First-principles data

According to DFT (PBE), double perovskite barium lutetium tantalate (compare: mixture) has an E_g (PBE) of 3.50 eV.

At the DFT (PBE) level, Sc2Hf5O13 (P1) (compare: mixture) shows an E_g (PBE) of 4.24 eV.

At the DFT (PBE) level, CuNbO3 (C2/m) (compare: unasked) shows an E_g (PBE) of 1.07 eV. Experimentally, it has a band gap of 2.0 eV.

At the DFT (PBE) level, ZrNbGe (I4/mmm) (compare: elements) shows an E_g (PBE) of 0.00 eV.

According to DFT (PBE), Pb2LuNbO6 (R3) (compare: mixture) has an E_g (PBE) of 2.96 eV.

At the DFT (PBE) level, KNiBr3 (P63/mmc) (compare: mixture) shows an E_g (PBE) of 1.06 eV.

According to DFT (PBE), cobalt metastannate (R-3) (compare: mixture) has an E_g (PBE) of 0.00 eV.